DFT results

Within r2SCAN+rVV10, monoclinic Sb$_2$F$_5$ (P2) is found to have a calculated E$_g$^dir of 1.27 eV.

monoclinic Mn$_2$Mg$_3$N$_4$ (C2/c) was studied in DFT-r2SCAN, where its calculated E$_g$^dir equals 0.78 eV.

rhombohedral TiMgAc$_2$O$_6$ (R$\bar{3}$) was studied in DFT-HSE06, where its calculated E$_g$^dir equals 5.01 eV.

Within r2SCAN+U+rVV10, triclinic FeCoHoCl$_7$ (P$\bar{1}$) (remark: 4f levels left out) is found to have a calculated E$_g$^dir of 2.58 eV.

InAl3N4 (P21) was studied in DFT-r2SCAN, where its calculated E$_g$^dir equals 3.00 eV.

Within DFT-HSE06, cubic IrMgNaH$_6$ (F$\bar{4}$3m) is found to have a calculated E$_g$^dir of 5.15 eV and a calculated band-gap energy (incl. SOC) of 4.61 eV.

Within DFT-HSE06, hexagonal RhOCl (P6$_3$mc) is found to have a calculated E$_g$^dir of 2.47 eV.

monoclinic VFeSiO$_5$ (C2/c) was studied in r2SCAN+U, where its calculated E$_g$^dir equals 0.77 eV.

Within DFT-HSE06, Mn3In2Ga2Al2Te12 (Pmm2) is found to have a calculated E$_g$^dir of 1.16 eV.

Within DFT-HSE06, CaC2-type BaO$_2$ is found to have a calculated E$_g$^dir of 3.82 eV.

BaAu3GaS4 (I41/acd) was studied in DFT-r2SCAN, where its calculated E$_g$^dir equals 1.86 eV.

Within r2SCAN+rVV10, MgZn2Be2Te5 (P1) is found to have a calculated E$_g$^dir of 2.86 eV.

Within DFT-HSE06, Mn2TiO6 (P42/mnm) is found to have a calculated E$_g$^dir of 1.92 eV.

SrMgZr3CN4 (R3m) was studied in DFT-HSE06, where its calculated E$_g$^dir equals 0.99 eV.

monoclinic Ti$_3$Cu$_4$O$_8$ (P2/m) was studied in DFT-r2SCAN, where its calculated E$_g$^dir equals 1.11 eV.

Within r2SCAN+rVV10, monoclinic MoAl$_2$O$_6$ (P2$_1$/c) is found to have a calculated E$_g$^dir of 2.95 eV.

Within DFT-HSE06, triclinic Rb$_2$B$_4$O$_7$ (P$\bar{1}$) is found to have a calculated E$_g$^dir of 6.41 eV.

betaII-VLi$_3$O$_4$ was studied in HSEsol, where its calculated E$_g$^dir equals 5.98 eV, its density equals 2.75 g/cm3 and its energy above the convex hull of competing phases equals -149 meV atom⁻¹. Experiment gives it an optical gap of 3.87 eV (single crystal, UV-visible transmission edge).

monoclinic ZrSeS$_2$ (P2$_1$/m) was studied in DFT-HSE06, where its calculated E$_g$^dir equals 1.34 eV and its calculated band-gap energy (incl. SOC) equals 1.23 eV.

Within DFT-HSE06, ZnCO3·5H2O (P21/c) is found to have a calculated E$_g$^dir of 6.31 eV.

orthorhombic SnLi$_4$Te$_4$ (Aea2) was studied in HSEsol, where its calculated E$_g$^dir equals 1.89 eV, its density equals 4.14 g/cm3 and its energy above the convex hull of competing phases equals 26 meV atom⁻¹.

orthorhombic BaGe$_2$O$_4$ (Pnma) was studied in DFT-r2SCAN, where its calculated E$_g$^dir equals 4.19 eV.

orthorhombic Ta$_2$MgO$_5$ (Cmcm) was studied in DFT-r2SCAN, where its calculated E$_g$^dir equals 0.59 eV.

Within DFT-HSE06, monoclinic AcS$_2$ (P2$_1$/c) is found to have a calculated E$_g$^dir of 2.30 eV.